First-principles data

Formula, Symmetry, System, lab value, Functional, Remark, Work function [eV]
rhombohedral La2RhSe, R-3m, "(11-20) surface plane, 8.2 Å thick", -, DFT-HSE06, -, 2.91
Sb2SeTe2, -, "neutral antisite Te on the Sb sublattice (next to 2 Se and 4 Te) in a sheet, 20-atom simulation cell", -, LAK, doubtful, 4.53
Ni3Au2CuSn6, P-3m1, "(10-10) surface, 7.0 Å film", -, DFT-PBEsol, -, 4.25
tetragonal LaCo4B4, P4_2/n, "(001) surface plane, 3.8 Å thick", -, DFT-r2SCAN, -, 4.27
Sc3SiSe2, C2/c, "(010) surface, 17.2 Å film", -, r2SCAN+SOC, -, 3.76
tetragonal Pt5Zn4Ga, P4/mmm, "(101) surface plane, 11.2 Å thick", -, DFT-PBEsol, -, 4.83
orthorhombic Ta2Al3, Fdd2, "(100) surface plane, 9.1 Å thick", -, DFT (LDA), -, 4.38
orthorhombic Zr6N2O, Pnnm, "(001) surface plane, 14.6 Å thick", -, DFT-r2SCAN, -, 2.97
tetragonal IrPt8, I4/mmm, "(110) surface plane, 17.6 Å thick", -, DFT-PBEsol, -, 5.75
tetragonal V4Al5, I4/mmm, "(001) surface plane, 3.5 Å thick", -, DFT-r2SCAN, -, 4.29
Mg4Y3Cu2, -, "(001) slab, thickness t ≈ 8 Å (ordered-cell indices)", -, DFT-PBEsol, -, 3.24
monoclinic Zr2VN2, C2/m, "(110) surface plane, 12.3 Å thick", -, DFT-HSE06, -, 2.79
Sc4FeAl3, P4/mmm, "(110) surface, 9.1 Å film", -, DFT-HSE06, doubtful, 3.81
BaAgSi, -, "(11-20) slab, thickness: approx. 11 Å, indexing: ordered cell, substitution: Au for outermost Ag", -, DFT-PBEsol, -, 3.26
tetragonal BaAg2BiAs, P4/nmm, "(100) surface plane, 4.7 Å thick", -, DFT-PBEsol, -, 3.40
monoclinic InAuAs2, C2/m, "(010) surface plane, 7.4 Å thick", -, DFT-HSE06, -, 4.59
hexagonal TaCo3, P6_3/mmc, "(0001) surface plane, 8.2 Å thick", -, DFT-r2SCAN, -, 4.82
tetragonal CoPd3, I4/mmm, "(100) surface plane, 3.8 Å thick", -, DFT-PBEsol, -, 4.96
tetragonal Ti8Al, I4/mmm, "(001) surface plane, 5.9 Å thick", -, DFT-r2SCAN, -, 3.83
rhombohedral Nb3V3Pt2, R32, "(10-10) surface plane, 4.0 Å thick", -, DFT-HSE06, -, 3.80
Ru, R-3m, "(0001) surface, 17.1 Å film", Ru (P63/mmc): work function 5.4 eV ((0001) face), rev-vdW-DF2, -, 5.23
AgS2, Pa-3, "(001) surface, 9.2 Å film", -, DFT-HSE06, -, 5.47
tetragonal Ba4Ga, I4/m, "(101) surface plane, 11.6 Å thick", -, DFT-r2SCAN, -, 2.29
MoNi5, P-62m, "(10-10) surface, 11.3 Å film", -, DFT-r2SCAN, -, 4.79